Calculated properties

Formula  Space group  Method  Atomic volume [A^3/atom]  experiment
TiO₂  P3₂21  rigid-ion Morse (force field)  19.2  TiO2 (P42/mnm): volume = 10.41 Å³/atom (diffraction)
W₂SSe₃  P2₁/m  MACE-MPA-0+D3(BJ) (machine-learned potential)  20.0  -
TiBr₃Cl  P2  PET-MAD-S 1.6+D3(BJ) (machine-learned potential)  28.5  -
AlGaInP₃  Cm  PBE  22.5  -
GeSiO₄  Cmmm  MACE-MPA-0 (machine-learned potential)  8.9  -
Ga₂LiNaTe₄  I-4  LDA  31.0  -
zinc blende AlP  F-43m  PBEsol  20.5  -
Pd₃PtZr₄Si₂Ge₂  Pm  PBE  17.0  -
Si-I  -  SevenNet-l3i5 (machine-learned potential)  20.4  volume = 20.02 Å³/atom (298 K, diffraction)
Zr₄Sr₃BaO₁₂  Pm  SevenNet-l3i5 (machine-learned potential)  14.6  -
PdSeTe  Pca2₁  revTPSS  21.6  -
GeSn₅N₈  Pm  PBE  16.2  -